{"compound": "ZrTa2SnSe8", "space_group": "P2/m", "method": "SCAN+rVV10", "average volume per atom [A^3/atom]": 24.7}
{"compound": "Ni3CuO", "space_group": "Pm-3m", "method": "PBEsol", "average volume per atom [A^3/atom]": 10.3}
{"compound": "ordered NiGe0.5Si0.5", "space_group": "Pmc21", "system": "uniaxial strain ε = -0.8% along [100]", "method": "PBEsol", "average volume per atom [A^3/atom]": 12.5}
{"compound": "Mo15Sn2Se19", "space_group": "R-3c", "method": "HSE06", "average volume per atom [A^3/atom]": 22.2}
{"compound": "Sr2AgO2Br", "space_group": "R-3m", "method": "SevenNet-l3i5+D3(BJ) (machine-learned potential)", "average volume per atom [A^3/atom]": 23.0}
{"compound": "WC-type ruthenium monoboride", "system": "pressure: 3 GPa", "method": "PET-MAD-S 1.6 (machine-learned potential)", "average volume per atom [A^3/atom]": 9.9}
{"compound": "Y2SO6", "space_group": "I-42m", "method": "revTPSS", "average volume per atom [A^3/atom]": 12.8}
{"compound": "rock-salt SnS", "space_group": "Fm-3m", "system": "at 3 GPa", "method": "LDA", "average volume per atom [A^3/atom]": 22.0, "measured": "SnS (Fm-3m) at ambient pressure: volume 24.39 Å³/atom (diffraction)"}
{"compound": "ordered In0.6Ga0.4As0.6Sb0.4", "space_group": "I-4m2", "system": "uniaxial strain ε = -1.6% along [100]", "method": "TM", "remark": "doubtful: the cell isn't fully relaxed", "average volume per atom [A^3/atom]": 28.0}
{"compound": "Ti3VN4", "space_group": "Cmmm", "method": "PET-OMAD-S (machine-learned potential)", "average volume per atom [A^3/atom]": 9.1}
{"compound": "CuBS2", "space_group": "I-42d", "system": "+0.8% biaxial strain in the (100) plane", "method": "PBEsol", "average volume per atom [A^3/atom]": 14.0}
{"compound": "hexagonal zirconium monoxide", "space_group": "P-62m", "system": "under biaxial strain of +1% in the (0001) plane", "method": "BLYP", "average volume per atom [A^3/atom]": 13.8, "measured": "unstrained ZrO (Fm-3m): volume 12.33 Å³/atom (diffraction)"}